Simulation summary

| formula | space group | system | method | remark | result | expt. |
|---|---|---|---|---|---|---|
| rhombohedral GeN<sub>2</sub>Zn | R3m | (11-20) surface, 6.4 Å film | PET-OMAD-S (machine-learned potential) | - | γ<sub>surf</sub> 1.26 J/m^2 | - |
| tetragonal ordered ScCdIn<sub>0.5</sub>Ga<sub>0.5</sub>C<sub>2</sub> | I-42m | - | MACE-MPA-0 (machine-learned potential) | - | ΔH<sub>f</sub> 0.72 eV atom⁻¹ | - |
| MnP-type PdSi | - | neutral Si-on-Pd antisite (SiPd), 32-atom cell | LAK | - | average DOS within approximately ±0.4 eV of the Fermi level 0.292 states/eV per atom | - |
| KBi2 | Fd-3m | neutral Bi interstitial, 24-atom cell, Bi-rich | MACE-MPA-0 (machine-learned potential) | - | E<sub>f</sub> 0.95 eV | - |
| tetragonal ordered Hf<sub>0.5</sub>Zr<sub>0.5</sub>O<sub>2</sub> | I4<sub>1</sub>/a | neutral vacant O site (VO), 24-atom cell | HSE06@PBE | - | calculated largest energy gap near the Fermi level 3.397 eV; calculated ε(lowest unoccupied) − ε(highest occupied) 1.876 eV | - |
| tetragonal AgTe<sub>2</sub>Y | P-42<sub>1</sub>m | (100) surface, 13.8 Å film | PBE | doubtful: it includes the strain energy of another functional's geometry | γ<sub>surf</sub> 0.36 J/m^2 | - |
| SrHBr | P4/nmm | - | PET-OMAD-S (machine-learned potential) | - | V/N 20.8 Å³ per atom | volume = 21.99 Å³/atom (diffraction) |
| trigonal CSi<sub>5</sub> | P3m1 | - | PBE | - | lattice constant a 3.611 Å; c-axis lattice parameter 9.024 Å; calculated density 2.484 g cm⁻³; ⟨d<sub>NN</sub>⟩ 2.139 Å; avg. distance from C to its 4 NNs 2.098 Å | - |
| trigonal BaCd<sub>2</sub>P<sub>2</sub> | P-3m1 | - | HSE06@PBE | - | calculated lowest direct bandgap 1.395 eV | band gap = 1.46 eV (powder, photoluminescence) |
| Hf2ZrS2Se4 | Cm | sheet, 1 layer | r²SCAN+D3(BJ) | - | E<sub>vac</sub> − E<sub>VBM</sub> 6.08 eV | - |
| Mn2Fe2Co | Cm | (010) surface, 4.8 Å film | PBEsol | doubtful | net spin moment 1.25 μB/atom | - |
| orthorhombic CuLi<sub>2</sub>O<sub>2</sub> | Immm | (010) surface, 3.6 Å film | LDA | - | ⟨d<sub>NN</sub>⟩ 1.843 Å; z<sub>max</sub> − z<sub>min</sub> of the slab's atomic positions 1.810 Å; minimum atomic pair distance r<sub>min</sub> 1.823 Å | - |
| Cu2InScO4 | P-3m1 | - | PBE | - | calculated energy band gap 0.79 eV | - |
| NbO | - | (110)-oriented film, about 8 Å thick, with Ru for the outermost Nb | PBEsol | - | average DOS within approximately ±0.2 eV of the Fermi level 0.666 states/eV per atom | - |
| rhombohedral As<sub>2</sub>BeGe | R3m | - | LDA | - | ΔH<sub>f</sub> -0.12 eV atom⁻¹ | - |
| rocksalt InN | Fm-3m | (110) surface, 4.9 Å film | PBEsol | - | average DOS within approximately ±0.2 eV of the Fermi level 0.366 states/eV per atom | - |